Simulation summary

formula	symmetry	case	functional	remark	result	measured
L12 TaRh3	Pm-3m, No. 221	W substituting for Rh (W_Rh), 1 out of 24	OFR2	-	density of states within about 0.4 eV of the Fermi level 0.609 states/eV per atom	-
YHfIr2	P4/mmm, No. 123	Nb substituting for Hf (Nb_Hf), 1 out of 8	vdW-DF	doubtful: it includes the strain energy of another functional's geometry	substitution energy 1.50 eV	-
Co2PtNi2Al3	Cmmm, No. 65	neutral Al-site vacancy (V_Al) (14-fold site), 32 atoms per supercell	PBEsol	-	density of states within about 0.4 eV of the Fermi level 0.929 states/eV per atom	-
BaGeAs2O8	C2/m, No. 12	neutral antisite Ge on the As sublattice (Ge_As), 36-atom cell, μi = μi(pure element)	r2SCAN+D3(BJ)	doubtful: it includes the strain energy of another functional's geometry	formation energy 1.16 eV	-
Hf3Nb3TiC7	Cm, No. 8	neutral Nb-site vacancy (V_Nb) (site 2 of 3), 42 atoms per supercell	r2SCAN	-	mean outward shift of the defect site's first shell of neighbours 0.078 Å; largest shift of a host atom 0.098 Å	-
Ca2La2Ru	P4/mmm, No. 123	neutral interstitial C atom (C_i), 30 atoms per supercell	r2SCAN	-	largest shift of a host atom 0.337 Å	-
Zr3Ge2	P4/mbm, No. 127	Hf substituting for Zr (Hf_Zr) (6-fold site), Hf doping level: 16.7%	r2SCAN	-	lattice constant a 7.203 Å; lattice constant c 3.734 Å; mean distance from the doped site to its 6 nearest neighbours 2.826 Å; change in volume per atom -0.648 %	-
Co2InSn2Pb	Cmmm	-	r2SCAN	-	volume 18.7 Å³/atom	-
V2Mo3Cr4	P-3m1, No. 164	(10-10) surface plane, 14.5 Å thick layer	PBEsol	-	work function 4.12 eV	-
Ge2Si3C5	Imm2	-	r2SCAN+rVV10	-	calculated band gap 0.00 eV	-
Bi3Se4	R-3m	-	r2SCAN+D3(BJ)	-	formation energy -0.34 eV/atom	formation enthalpy = -204.5 kJ/mol (powder, 298 K, EMF of concentration cells)
La8Sn5P	I-4, No. 82	neutral interstitial Sn (Sn_i), 28 atoms per supercell	optB88-vdW	-	density of states within about 0.4 eV of the Fermi level 0.810 states/eV per atom	-
CeCo3B2	P6/mmm	neutral Co-on-B antisite, 36-atom cell, from the pure elements	N12	doubtful: it includes the strain energy of another functional's geometry	formation energy 2.36 eV	-
LaB2	P6/mmm, No. 191	-	r2SCAN	-	density of states within about 0.4 eV of the Fermi level 0.544 states/eV per atom	-
Pd8SbSe2	C2/m	(100) surface, 13.9 Å film	LDA	-	work function 5.03 eV	-
ZrNi5Al4	P4/mmm, No. 123	(110) surface plane, 6.1 Å thick layer	HSE06	-	density of states within about 0.2 eV of the Fermi level 0.421 states/eV per atom	-